DFT results

Formula	Space group	System	Functional	Volume [Å³/atom]	experiment
Cl1 H1 O1 Zn1	P6₃mc, #186	-	r²SCAN+rVV10	12.3	-
Cs1 Ge2 Ni3 Si2	R3̄m, #166	-	r²SCAN+rVV10	18.6	-
Co1 Ga2 Nb9 O48 Sc9 Ta3	P1, #1	-	DFT (r2SCAN)	11.4	-
Ge1 Hf1 Se4	P2₁/c, #14	-	r²SCAN+rVV10	26.1	-
Ce3 O16 P4	P3₂21, #154	spin polarisation off	r²SCAN+U	15.9	-
lanthanum aluminum nitride LaAlN₂	Pmmn, #59	-	r²SCAN+rVV10	13.1	-
Er6 Ge2 Mg1 S14	P3, #143	-	DFT (r2SCAN)	20.7	-
cubic GeS	Fm3̄m, #225	-	DFT (r2SCAN)	19.6	GeS (Pnma): volume = 20.48 Å³/atom (diffraction)
palladium aluminum silicide Pd₈AlSi₃	Pm3̄m, #221	-	DFT (r2SCAN)	15.4	-
ScGa₃Al₂ intermetallic	P3̄m1, #164	-	DFT (r2SCAN)	16.9	-
Ba16 Cu7 La1 O48 Ta1 Te7	Cmmm, #65	-	r²SCAN+U	14.0	-
nickel gallium oxide Ni₂GaO₄	Fd3̄m, #227	-	DFT (r2SCAN)	9.8	-
magnesium tungsten oxide Mg₃WO₆	R3̄, #148	-	DFT (r2SCAN)	10.4	-
MnAl2	C2/c	-	DFT (r2SCAN)	14.1	-
hafnium titanium nitride Hf₂TiN₃	I4/mmm, #139	-	DFT (r2SCAN)	11.0	-
LiMo2Ga3	P4132	-	DFT (r2SCAN)	13.7	-
Ca9(O2)(OH)16	C2/m	-	DFT (r2SCAN)	11.2	-
Ta14Nb4W6GeS3	P4mm	-	DFT (r2SCAN)	17.2	-
Ti4Al2C3	P-3m1	-	DFT (r2SCAN)	12.7	-
As1 Cu3 Mg2 O6	C2/m, #12	-	DFT (r2SCAN)	10.9	-
SrGa2O4	P21	-	hybrid DFT (HSE06)	14.7	SrGa2O4 (P21/c): volume = 14.42 Å³/atom (diffraction)
lithium yttrium sulfide LiYS₂	R3̄m, #166	-	r²SCAN+rVV10	20.1	-
InMo3O6	P-62m	-	DFT (r2SCAN)	14.9	-
Ga1 O14 P4 V1	P2₁, #4	-	r²SCAN+rVV10	11.7	-